Computed values

PBEsol gives Zr2Nb2Cu (I4/mmm, no. 139) a bulk modulus K of 135 GPa.
PBEsol predicts that MgPt2Zn2Ga2 (R-3m, no. 166) has a bulk modulus K of 126 GPa.
SevenNet-l3i5 (machine-learned potential) predicts that Na2CuAs (Cmcm, no. 63) (uniaxially strained by -2% along [001]) has a ΔE vs. the undeformed cell of 1.019 meV per atom and a stress along the uniaxial loading direction (positive for tension) of -0.778 GPa.
PBEsol gives Zn3Hg3Se5Te (P3m1) (remark: without LO-TO splitting) a maximum zone-center phonon frequency (no LO-TO splitting) of 223 cm^-1.
Stillinger-Weber (force field) gives Zn4SSe2Te (R3m, no. 160) an average volume per atom of 24 Å^3/atom.
HSE06 predicts that RbSrCO3F (P-6m2) (+2% biaxial strain in the (10-10) plane) has a calculated smallest valence-to-conduction band gap at the same k-point of 5.857 eV.
BEEF-vdW predicts that BeAg2SiS4 (I-42m, no. 121) has an effective mass of electrons of 0.26 m_0.
SOGGA11 gives Sn2SiGe2 (Imm2) an electronic DOS in a window of about ±0.4 eV centered on the Fermi energy of 0.187 states/eV per atom and a ΔH_mix relative to Sn2Si3 (Imm2) and Sn2Ge3 (Imm2) of -0.570 meV per atom.
PBEsol predicts that Al5As4Sb (I-4m2) has an average volume per atom of 24 Å^3/atom.
optB88-vdW predicts that chalcopyrite CuInTe2 (remark: doubtful: the gap is so narrow that the bands may be crossed or inverted) has a calculated energy band gap of 0.1 eV. When CuInTe2 (I-42d) is measured, the band gap is 0.95 eV.
vdW-DF-cx gives Au2GeS3 (Cc, no. 9) (remark: doubtful: it includes the strain energy of another functional's geometry) a ΔH_f of -0.1 eV/atom.
LDA predicts that ZnLaNi2As2 (P-3m1, no. 164) (lattice fixed to that of MgLaNi2As2) has an electronic DOS in a window of about ±0.2 eV centered on the Fermi energy of 0.588 states/eV per atom.
Stillinger-Weber (force field) predicts that CdSe (R3m, no. 160) (uniaxially strained by -3% along [1-100]) has a min. optical phonon freq. at Γ (imag. as negative) of 40.70 cm^-1.
r2SCAN-L predicts that HfNiP (P-6m2, no. 187) (biaxial ε_∥ = -1.2%, (0001) plane) has an electronic DOS in a window of about ±0.2 eV centered on the Fermi energy of 0.532 states/eV per atom, a mean Fermi speed of 4.267 10⁵ m/s, a ΔE vs. the undeformed cell of 5.512 meV per atom and an average of the two in-plane principal stresses (tension taken as positive) of -4.954 GPa.
MACE-MPA-0 (machine-learned potential) predicts that MgZnHg2SeTe3 (Pmm2, no. 25) has a Voigt–Reuss–Hill shear modulus of 14.79 GPa, an E_VRH of 39.25 GPa, a Poisson's ratio (Voigt–Reuss–Hill average) of 0.327, an isotropic aggregate V_P of 3.095 km s⁻¹, a transverse elastic wave velocity in the polycrystal of 1.569 km s⁻¹ and a Debye temperature from elastic constants of 163.4 K.
M06-SX gives Al3NAs2 (I-4m2) (+1.5% uniaxial strain along [110]) a calculated energy band gap of 1.2 eV.